Simulation summary

ScAlAs2S8 (P-4) / MVS / electron band mass: 0.76 m0
Ru2Ta (I41/amd), (0 0 1)-oriented surface, 12.0 Å thin film / r²SCAN+SOC / work function Φ: 4.89 eV
Pd2B (Pnnm), (1 1 0)-oriented surface, 13.8 Å thin film / vdW-DF / near-Fermi-level density of states (DOS, window half-width ≈ 0.2 eV): 0.297 states/eV per atom
trirutile-type nickel tantalate / PBEsol+SOC / maximum local spin moment: 1.534 Bohr magnetons / magnitude of the largest atomic orbital magnetic moment: 0.148 Bohr magnetons [lab value: ordered moment = 1.93 μB (for Ni, at 2 K, by neutron diffraction, on a powder)]
Sc2As (P4/nmm), (0 0 1)-oriented surface, 7.4 Å thin film / r2SCAN / near-Fermi-level density of states (DOS, window half-width ≈ 0.2 eV): 0.931 states/eV per atom
PtRh3 (I4/mmm), V_Rh[0] defect (site 2 of 2), simulation box of 32 atoms / PBEsol / near-Fermi-level density of states (DOS, window half-width ≈ 0.4 eV): 1.484 states/eV per atom
ordered Mg0.4Zn0.6S (Imm2), (1 0 0)-oriented surface, 3.9 Å thin film / PBEsol / calculated lowest direct bandgap: 3.113 eV
Ni12Sc2P7 (P-6), P_Sc[0] defect (15-fold site), 42-atom supercell, elemental reference states / PBEsol / formation energy: 4.60 eV
AlTi3C (Pm-3m), Zn_Ti defect, substitution level 1/24 / r2SCAN / energy of substitution: 1.74 eV
GaZn2Hf2 (Cmmm), (1 1 0)-oriented surface, 12.0 Å thin film / PBEsol / surface energy: 2.22 J/m²
c-boron nitride, Pb_B defect, substitution level 1/27 / PBEsol / energy of substitution: 16.14 eV
TiFeCuAl (F-43m), (110) surface, 12.4 Å film / HSE06 / near-Fermi-level density of states (DOS, window half-width ≈ 0.2 eV): 0.528 states/eV per atom
GaY3 (Cmmm) / HSE06 / calculated Eg: 0.00 eV
Pb3SSe2 (P21/m), neutral Se vacancy (site 2 of 2), 24-atom cell, from the pure elements / r2SCAN / formation energy: 2.58 eV
MgCd2ZnS4 (R3m), (11-20) surface, 4.0 Å film / r2SCAN / surface energy: 0.41 J/m²
MgYTl (P-62m), (10-10) surface, 19.4 Å film / r2SCAN / surface energy: 1.26 J/m²
Fe5W3B8 (C2) / r2SCAN / volume: 9.1 Å^3/atom
MgBaAsF (P4/nmm), Si_As defect, substitution level 1/8 / PET-OMat-S (machine-learned potential) / energy of substitution: 2.32 eV
juangodoyite Na2CuC2O6 (P21/c) / MGGAC (remark: doubtful: the moment doesn't fit the electron count, so bands are partly filled on this k-mesh) / maximum local spin moment: 0.693 Bohr magnetons
Al9NbTa2 (I4/mmm), Si_Al defect (site 4 of 4), substitution level 1/36 / SevenNet-l3i5 (machine-learned potential) / energy of substitution: 0.06 eV
TiGaCr3Se8 (R3m), Ti_Cr[0] defect, 26-atom supercell, elemental reference states / MACE-MPA-0 (machine-learned potential) / formation energy: -1.63 eV
ZrTiPdIn (P4mm), (110) surface, 6.4 Å film / HSEsol / work function Φ: 4.17 eV
Ni2MnFe (P4/mmm) / mBEEF / near-Fermi-level density of states (DOS, window half-width ≈ 0.4 eV): 0.817 states/eV per atom / spin polarization near the Fermi level: -40.78 % / maximum local spin moment: 3.472 Bohr magnetons
InY2P (R-3m), (11-20)-oriented surface, 5.8 Å thin film / WC / near-Fermi-level density of states (DOS, window half-width ≈ 0.2 eV): 0.894 states/eV per atom
Sr3CaAl8 (Cm), Zr substituting for Sr (next to 12 Al, 1 Ca and 3 Sr), 1 in 9 / PET-OMat-S (machine-learned potential) / energy of substitution: 0.19 eV
NbPbO3 (Pm-3m), In_Pb defect, doped with 25% indium / r2SCAN / near-Fermi-level density of states (DOS, window half-width ≈ 0.4 eV): 0.280 states/eV per atom
Bi2SbTe (R-3m), (11-20)-oriented surface, 9.2 Å thin film / HSE06 (remark: doubtful: it includes the strain energy of another functional's geometry) / surface energy: 0.23 J/m²
B2 RuTi, Er_Ti defect, substitution level 1/16 / r2SCAN / near-Fermi-level density of states (DOS, window half-width ≈ 0.4 eV): 0.371 states/eV per atom / spin polarization near the Fermi level: -33.64 % / net spin magnetic moment per cell: 2.787 Bohr magnetons / maximum local spin moment: 2.865 Bohr magnetons
AuNb8 (I4/mmm), (1 1 0)-oriented surface, 13.7 Å thin film / LDA (remark: doubtful: it includes the strain energy of another functional's geometry) / surface energy: 2.95 J/m²
Co4Rh2Ir (C2/m), (1 0 0)-oriented surface, 4.2 Å thin film / PBEsol / surface energy: 2.57 J/m²
Sn4Ni2Pt (R-3m), (10-11)-oriented surface, 10.7 Å thin film / r²SCAN+rVV10 / work function Φ: 4.58 eV
Zr2Ti3Ge4 (P21/c), (100) surface, 13.0 Å film / LDA / calculated Eg: 0.00 eV